Compound  Space group  Case  lab value  Method  V/N [Å³/atom]
AlAs  -  ε_biax = -0.75% in the (001) plane  unstrained AlAs (F-43m): volume = 22.67 Å³/atom (diffraction)  GFN1-xTB (tight binding)  21.6
TiMoSi2  Immm  -  -  rev-vdW-DF2  14.5